First-principles data

formula	symmetry	system	functional	result	experiment
DyCo6Ge6	P6/mmm	-	GGA-PBE	a-axis length 5.100 Å; length of lattice vector c 7.845 Å	-
Os2InZn4Ga	R-3m	-	GGA-PBE	average volume per atom 15.3 Å³/atom	-
ScGaAl2N4	P4/mmm	-	r²SCAN	formation energy per atom -1.21 eV/atom	-
Bi2RuAlO6	I4/m	-	MACE-MPA-0 (machine-learned potential)	average volume per atom 11.8 Å³/atom	-
MnFe2Co	Pmmm	uniaxial strain ε = -2.25% along [100]	SCAN	magnetization M 2.23 μ_B/atom	-
GaAlAs2	P3m1	(0001) in-plane biaxial strain of -1%	GGA-PBEsol	a-axis length 3.971 Å; length of lattice vector c 6.632 Å; calculated density 4.521 g/cc; mean nearest-neighbour (NN) spacing 2.444 Å; d_min(Ga–first shell) 2.448 Å; maximum distance from Ga to its first-shell neighbors 2.467 Å	-
ZrV4N5	Immm	+1.2% uniaxial strain along [100]	GGA-PBEsol	average volume per atom 9.3 Å³/atom	-
GeSi7	Pmm2	at 3 GPa	Tersoff (force field)	lowest zone-centre optic mode frequency (negative when imaginary) 136.1 cm-1	-
Ag2InScO4	P-3m1	-	GW (G0W0@PBE)	computed band gap E_g 1.98 eV	-
ErNi2Si2	I4/mmm	(100) in-plane biaxial strain of +3%	GGA-PBEsol	average volume per atom 14.9 Å³/atom	unstrained ErNi2Si2 (I4/mmm): volume = 14.84 Å³/atom (295 K, diffraction)
Pt3NiSi4	Pm	-	PET-OMat-S (machine-learned potential)	B_0 170 GPa	-
Pb4C3Ge	P-4m2	+1% biaxial strain in the (001) plane	r²SCAN	a-axis length 3.916 Å; length of lattice vector c 11.48 Å; calculated density 8.841 g/cc; mean nearest-neighbour (NN) spacing 2.387 Å; d_min(Ge–first shell) 2.708 Å; maximum distance from Ge to its first-shell neighbors 2.708 Å	-
bcc niobium	-	-	GGA-PBEsol	DOS near E_F (about ±0.2 eV) 1.490 states/eV per atom; avg. Fermi velocity v_F 5.713 10⁵ m/s	-
NaHS	P21/m	-	GGA-PBEsol	d_min(S–first shell) 1.366 Å; maximum distance from S to its first-shell neighbors 1.366 Å	-
LiZnC12	P6/mmm	(11-20) in-plane biaxial strain of -1.6%	GGA-PBE	DOS near E_F (about ±0.4 eV) 0.132 states/eV per atom; energy relative to the unstrained structure 6.407 meV per atom; mean in-plane stress (negative in compression) -4.923 GPa	-
2H-tantalum disulfide	-	-	r²SCAN	DOS near E_F (about ±0.2 eV) 0.728 states/eV per atom	-